Calculated properties

[HSE06] ω-Fe [P6/mmm]: wavenumber of the lowest-lying optical phonon at the Brillouin zone centre (negative if imaginary) = -36.30 cm⁻¹
[PET-OMat-S (machine-learned potential)] ordered Zr0.5Ti0.5Al3 [No. 187]: stiffness matrix element C44 = 64.17 GPa, ν_H = 0.257, v_L (polycrystal) = 6.803 km s⁻¹, transverse elastic wave velocity in the polycrystal = 3.892 km s⁻¹, Debye temperature from elastic wave velocities = 503.3 K
[LDA] MgCdGe2P4 [I-4]: electron effective mass m* = 0.22 m₀
[LDA] In3GaP2As2 [No. 8]: volume per atom = 25 Å³ per atom
[DD-PBE0] CsHgInBr6 [No. 149]: calculated minimum direct band gap = 4.646 eV
[PBEsol] β-cristobalite-type GeO2 [No. 122]: volume per atom = 16 Å³ per atom; vs observed: GeO2 (P42/mnm): volume = 9.26 Å³/atom (diffraction)
[TASK] SnSi3 [Pmmn]: calculated band gap = 0.8 eV
[r2SCAN] SrCaPt2Ga [Imm2], -0.5% biaxial strain in the (010) plane (remark: without LO-TO splitting): highest Γ-point phonon frequency = 216 cm⁻¹
[HSE06] Ti2Pd2Cu2InAl [No. 115]: volume per atom = 15 Å³ per atom
[r2SCAN] MnSTe [No. 216]: wavenumber of the lowest-lying optical phonon at the Brillouin zone centre (negative if imaginary) = 105.7 cm⁻¹
[PET-OMAD-S (machine-learned potential)] NaAg3TiSe4 [No. 215]: formation energy = -0.6 eV per atom
[SCAN+rVV10] Ni5SiAs [No. 123], uniaxially strained by +1% along [001], zero transverse strain: mean density of states in a window of roughly ±0.2 eV centred on E_F = 0.513 states/eV per atom
[AM05] Ca2HFCl2 [P-4m2]: electron effective mass m* = 0.62 m₀
[PBEsol] CdZn7Se2Te6 [No. 25], -0.8% isotropic strain within the (010) plane (remark: doubtful): average high-frequency dielectric constant = 8.821, mean long-wavelength refractive index = 2.970
[PBEsol] In3Ga2P2Sb3 [No. 5]: volume per atom = 28 Å³ per atom
[PBEsol] ZnSnBi2 [No. 122]: mean density of states in a window of roughly ±0.2 eV centred on E_F = 0.098 states/eV per atom, Hill shear modulus = 15.90 GPa, E_VRH = 42.12 GPa, stiffness matrix element C11 = 53.02 GPa, stiffness matrix element C12 = 33.44 GPa, stiffness matrix element C13 = 32.90 GPa
[HSE06] Y4AsP2Se [No. 10], +1.5% isotropic strain within the (001) plane: mean density of states in a window of roughly ±0.2 eV centred on E_F = 0.201 states/eV per atom, strain energy per atom = 5.282 meV atom⁻¹, average in-plane stress (tensile positive) = 2.394 GPa
[HSE06+D3(BJ)] PbCdBr2I2 [No. 12] (remark: without LO-TO splitting): highest Γ-point phonon frequency = 139 cm⁻¹
[r2SCAN] BaLi2AgZn [No. 107]: calculated band gap = 0.0 eV
[vdW-DF3-opt2] CsCa2TaO5 [No. 71]: calculated minimum direct band gap = 3.298 eV
[HSE06] Hg4MgZnSe4Te2 [C222]: formation energy = -0.5 eV per atom
[rev-vdW-DF2] antifluorite Li2Te [Fm-3m], -1.5% biaxial strain in the (001) plane, other dimensions held: wavenumber of the lowest-lying optical phonon at the Brillouin zone centre (negative if imaginary) = 261.3 cm⁻¹
[vdW-DF3-opt1] Ba2AgP [No. 166]: formation energy = -0.7 eV per atom
[r2SCAN] Nb2Ta [No. 12], uniaxially strained by +1.5% along [100], zero transverse strain (remark: without LO-TO splitting): highest Γ-point phonon frequency = 187 cm⁻¹